Calculated properties

When Au4Zn2Al (I4/mmm, no. 139) is calculated with DFT (PBEsol) (remark: without LO-TO splitting), the top zone-centre optical mode is 253 cm^-1.
When In2B3P5 (Imm2, no. 44) is calculated with PET-OMAD-S (machine-learned potential) (remark: without LO-TO splitting), the top zone-centre optical mode is 725 cm^-1.
When K2SnF6 (P-31m, no. 162) is calculated with DFT (r2SCAN) (remark: without LO-TO splitting), the top zone-centre optical mode is 568 cm^-1.
When TiAl3-type VPt3 (+2% biaxial strain in the (100) plane) is calculated with DFT (r2SCAN) (remark: without LO-TO splitting), the top zone-centre optical mode is 180 cm^-1.
When ScVO4 (Cmcm, no. 63) is calculated with PET-OMAD-S+D3(BJ) (machine-learned potential) (remark: without LO-TO splitting), the top zone-centre optical mode is 928 cm^-1. Experiment gives ScVO4 (I41/a) a highest zone-centre phonon of 826.1 cm⁻¹ (powder, Raman).
When KY2F7 (Cmmm, no. 65) (on the lattice of KSc2F7) is calculated with DFT (PBEsol) (remark: without LO-TO splitting), the top zone-centre optical mode is 645 cm^-1.
We ran DFT (PBEsol) on K2GaScO4 (P2/m) (remark: without LO-TO splitting) and found that its top zone-centre optical mode is 552 cm^-1.
When TiZnAl (P-6m2, no. 187) (on the lattice of TiZnGa) is calculated with HSEsol (remark: without LO-TO splitting), the top zone-centre optical mode is 387 cm^-1.
We ran MACE-MPA-0 (machine-learned potential) on W2IrRh (I4/mmm, no. 139) (remark: without LO-TO splitting) and found that its top zone-centre optical mode is 180 cm^-1.
We ran PET-OMat-S+D3(BJ) (machine-learned potential) on ordered Sn0.875Ge0.125AsSe (P2, no. 3) (remark: without LO-TO splitting) and found that its top zone-centre optical mode is 276 cm^-1.
We ran DFT (PBEsol) on CaZnPH (R-3m, no. 166) (remark: without LO-TO splitting) and found that its top zone-centre optical mode is 1296 cm^-1.
We ran DFT (PBEsol) on Cs4Mg2SnSi (Amm2) (remark: without LO-TO splitting) and found that its top zone-centre optical mode is 349 cm^-1.
We ran DFT (r2SCAN) on CuAl2-type Ta2Ni (+2% biaxial strain in the (100) plane, other dimensions held) (remark: without LO-TO splitting) and found that its top zone-centre optical mode is 315 cm^-1.
When Zr4AgGa (I422) (-2.4% uniaxial strain along [100]) is calculated with MACE-MPA-0 (machine-learned potential) (remark: without LO-TO splitting), the top zone-centre optical mode is 155 cm^-1.
We ran DFT (PBEsol) on NaCaLuH6 (P-6, no. 174) (at 2.5 GPa) (remark: without LO-TO splitting) and found that its top zone-centre optical mode is 1261 cm^-1.
We ran DFT (PBEsol) on YGaF6 (R-3, no. 148) (on the lattice of InGaF6) (remark: without LO-TO splitting) and found that its top zone-centre optical mode is 607 cm^-1.